First-principles data

| Compound | Symmetry | Case | Theory | Remark | Result | observed |
|---|---|---|---|---|---|---|
| K2PtTe2 | C2/m | Cl substituting for Te, 1 in 14 | HSE | - | computed widest gap near the Fermi level 1.083 eV; computed gap between filled and empty levels 0.000 eV | - |
| Cd2HgZn3S6 | P3m1 | In substituting for Zn (site 1 of 3), 1 in 12 | SOGGA | doubtful: the moment doesn't fit the electron count, so bands are partly filled on this k-mesh | net spin moment of the cell 0.555 μB; largest spin moment on one atom 0.086 μB | - |
| Ga4Co2RuY | R-3m, No. 166 | (10-10) surface plane, 3.5 Å thick layer | MACE-MPA-0 (machine-learned potential) | - | surface energy 1.44 J/m² | - |
| Sn2AgPd2 | P-3m1, No. 164 | (10-10) surface plane, 7.8 Å thick layer | r²SCAN | - | density of states within about 0.2 eV of the Fermi level 0.364 states/eV per atom | - |
| Na4AgI5 | R-3m | neutral Na vacancy (site 2 of 2), 30-atom cell, from the pure elements | TM | doubtful: it includes the strain energy of another functional's geometry | defect formation energy 3.18 eV | - |
| Ca2LaBiO6 | R-3 | (11-20) surface, 9.0 Å film | r²SCAN | - | ionization potential 5.67 eV | - |
| AlNa3F6 | P2_1/c, No. 14 | - | HSE | - | lattice constant a 5.407 Å; lattice constant b 5.618 Å; lattice constant c 9.472 Å | a = 5.414 Å (monoclinic alpha phase, 295 K, P21/n setting, diffraction, on the paper's own axes) |
| AgAu3Cu2Sn2 | Pm | neutral Ag vacancy, 32-atom cell | AM05 | - | density of states within about 0.4 eV of the Fermi level 0.338 states/eV per atom | - |
| Al3Ga2Zn2 | P-1, No. 2 | point defect V(Al)⁰ (next to 6 Al, 2 Ga and 4 Zn), pure-element reservoirs, 28-atom supercell | HSE | doubtful: it includes the strain energy of another functional's geometry | defect formation energy 0.21 eV | - |
| Mo3S4Te2 | Cm, No. 8 | - | r²SCAN+rVV10 | doubtful | mean electron mass 0.67 electron masses | - |
| WMoTi6Si8 | Cmmm, No. 65 | - | MACE-MPA-0 (machine-learned potential) | - | energy of formation -0.41 eV per atom | - |
| LuYLa2O6 | P2_1/c, No. 14 | - | DD-PBE0 | - | computed widest gap near the Fermi level 6.897 eV; computed gap between filled and empty levels 6.897 eV | - |
| RbC | Pnma, No. 62 | (0 1 0) surface plane, 11.7 Å thick layer | GGA-PBEsol | - | ionization potential 3.07 eV | - |
| Mg2Cd3Te5 | Imm2 | (100) surface, 9.2 Å film | LDA | - | electron affinity 4.00 eV | - |
| TaTi2Ge | P4/mmm, No. 123 | (1 1 0) surface plane, 4.7 Å thick layer | HSE | - | density of states within about 0.2 eV of the Fermi level 0.601 states/eV per atom | - |
| Al3Mn4 | - | film with its surfaces parallel to the (001) planes, film thickness ~10 Å, {100}-oriented with respect to the parent cubic axes, In in place of the outermost Al | TASK | - | net moment 1.86 μB per atom | - |
| CoZrGe | P4/nmm, No. 129 | (1 0 0) surface plane, 3.8 Å thick layer | MS0 | - | work function 4.16 eV | - |
| Ga2B3N5 | Cm, No. 8 | point defect V(N)⁰ (site 2 of 5), pure-element reservoirs, 30-atom supercell | rMS-RPBEl | doubtful: it includes the strain energy of another functional's geometry | defect formation energy 2.36 eV | - |
| V5P3N | P63/mcm | neutral V vacancy (8-fold site), 36-atom cell | PBEsol+DMFT | - | largest lasting moment of a d shell in the paramagnet 0.398 μB; largest instantaneous moment of a d shell 1.895 μB | - |
| Co4NiIn5 | P4/mmm | (110) surface, 6.5 Å film | GGA-PBEsol | - | mean distance to the nearest neighbour 2.616 Å; distance between the film's outermost nuclei 4.721 Å; shortest distance between two atoms 2.553 Å | - |
| Mg2HgZnTe4 | P-4m2 | Ga substituting for Zn, 1 in 4 | MS-PBEl | doubtful: it includes the strain energy of another functional's geometry | substitution energy 0.70 eV | - |
| AlGaNAs | Pmn2_1, No. 31 | (1 0 0) surface plane, 3.5 Å thick layer | HISS | - | computed smallest direct gap 3.307 eV | - |
| wurtsalt ZrZnN2 | P3m1, No. 156 | point defect Si(N) (6-fold site), on 1 of 18 sublattice sites | HSE | - | substitution energy 4.35 eV | - |
| ZnHgMgS3 | P3m1, No. 156 | point defect Zn(i)⁰, pure-element reservoirs, 48-atom supercell | HSE | doubtful: it includes the strain energy of another functional's geometry | defect formation energy 1.63 eV | - |